1. tetragonal PbCoMg in P4/nmm, No. 129: PBEsol lowest optical phonon at the zone centre (negative if imaginary) 72.18 cm⁻¹
2. orthorhombic Al<sub>2</sub>GaBAs<sub>4</sub> in Imm2, No. 44: r2SCAN calculated band gap 0.0 eV
3. tetragonal Ga<sub>4</sub>Fe<sub>3</sub>Mn in P4/mmm, No. 123: r2SCAN density of states within about 0.2 eV of the Fermi level 0.869 states/eV per atom, spin polarisation near the Fermi level -54.55 %, largest spin moment on one atom 2.954 μB
4. tetragonal Ru<sub>2</sub>PdCu<sub>3</sub>Fe<sub>6</sub> in P4/mmm, No. 123: PET-OMat-S (machine-learned potential) shear modulus (Hill average) 75.34 GPa, Young's modulus (Hill average) 195.0 GPa, elastic constant C11 289.1 GPa, elastic constant C12 69.66 GPa, elastic constant C13 131.7 GPa, elastic constant C33 186.7 GPa
5. cubic Zr<sub>6</sub>GeSb in Pm-3, No. 200: r2SCAN volume 21 Å³ per atom
6. NbTe4 in P4/mcc, +1.5% biaxial strain in the (100) plane, other dimensions held: N12 energy relative to the unstrained cell 2.821 meV/atom, mean in-plane stress, positive in tension 1.323 GPa
7. tetragonal NiCo<sub>2</sub>GeSi<sub>2</sub> in P4/mmm, No. 123: r2SCAN density of states within about 0.2 eV of the Fermi level 0.414 states/eV per atom, spin polarisation near the Fermi level -37.08 %, largest spin moment on one atom 0.727 μB
8. Au9Zn2 in C2/m: HSE06 (remark: doubtful: it includes the strain energy of another functional's geometry) energy of formation -0.1 eV per atom
9. cubic BiTe in Fm-3m, No. 225: HSE06 volume 33 Å³ per atom [lab value: volume 33.85 Å³/atom (diffraction)]
10. Sn3GeS4Se4 in P2/m: r2SCAN+D3(BJ) energy of formation -0.4 eV per atom
11. trigonal Ti<sub>4</sub>S<sub>5</sub>Se<sub>2</sub>Te in P3m1, No. 156: PBEsol+DMFT calculated band gap 0.0 eV
12. tetragonal Al<sub>2</sub>Co<sub>4</sub>WTa in P4/mmm, No. 123: HSE06 calculated band gap 0.0 eV